First-principles data

According to MACE-MPA-0 (machine-learned potential), bismuth antimonate (I41/a, #88) has a formation energy per atom of -1.5 eV atom⁻¹.
At the r2SCAN+rVV10 level, Ni3Sc2Y (P4/mmm, #123) shows a formation energy per atom of -0.4 eV atom⁻¹.
According to PET-OMAD-S (machine-learned potential), SrBePH (P3m1) has a formation energy per atom of -0.8 eV atom⁻¹.
According to r2SCAN meta-GGA, AgIn2 (Fm-3m, #225) has a formation energy per atom of -0.1 eV atom⁻¹.
According to SCAN, BaMgSe2 (P63/mmc, #194) has a formation energy per atom of -1.8 eV atom⁻¹.
At the HSE06 hybrid DFT level, iron platinum (Pmma, #51) shows a formation energy per atom of -0.5 eV atom⁻¹. When FePt (P4/mmm) is measured, the formation enthalpy is -45.9 kJ/mol (give or take 0.02).
At the DFT (PBEsol) level, AlAs2Bi2Ga3 (Cmm2, #35) shows a formation energy per atom of -0.1 eV atom⁻¹.
At the DFT (PBEsol) level, Si2Ti2V (P4/mbm, #127) shows a formation energy per atom of -0.8 eV atom⁻¹.
At the WC level, CdPb5Se3Te3 (P3m1, #156) (remark: doubtful: it includes the strain energy of another functional's geometry) shows a formation energy per atom of -0.4 eV atom⁻¹.
According to DFT (PBEsol), TaTi5 (P-1, #2) has a formation energy per atom of 0.1 eV atom⁻¹.
At the DFT-LDA level, Ge2In4STe (I-4, #82) shows a formation energy per atom of -0.2 eV atom⁻¹.
According to PET-OMAD-S (machine-learned potential), AuInSn2 (P4mm) has a formation energy per atom of -0.1 eV atom⁻¹.
At the HSE06 hybrid DFT level, AgAuNi8 (P2/m, #10) (remark: doubtful: the cell isn't fully relaxed) shows a formation energy per atom of 0.0 eV atom⁻¹.
According to DFT (PBEsol), Hf2Ru (P4/mmm, #123) has a formation energy per atom of -0.5 eV atom⁻¹.
According to HSE06 hybrid DFT, Al2In (C2/m, #12) has a formation energy per atom of 0.1 eV atom⁻¹.
According to MACE-MPA-0 (machine-learned potential), Mg4SSe3 (Cm, #8) has a formation energy per atom of -1.3 eV atom⁻¹.
At the rVV10 level, AsITe (P3m1, #156) shows a formation energy per atom of -0.3 eV atom⁻¹.
According to r2SCAN meta-GGA, MgPb3Se5Sn (R3m, #160) has a formation energy per atom of -0.8 eV atom⁻¹.
According to PET-MAD-S 1.6 (machine-learned potential), K2Na2SeTe (P4mm, #99) has a formation energy per atom of -1.3 eV atom⁻¹.
According to r2SCAN meta-GGA, HfSc3In4 (I4/mmm) has a formation energy per atom of -0.5 eV atom⁻¹.
According to DFT (PBEsol), Al2As3Ga2N (Cm, #8) has a formation energy per atom of -0.3 eV atom⁻¹.
At the RPA@r2SCAN level, BrCsHI (Pm, #6) shows a formation energy per atom of -1.1 eV atom⁻¹.
According to DFT-LDA, Li2Na2SeTe (P4mm, #99) has a formation energy per atom of -1.0 eV atom⁻¹.
According to PET-OMat-S (machine-learned potential), N2Sr2Zn (C2/m, #12) has a formation energy per atom of -0.5 eV atom⁻¹.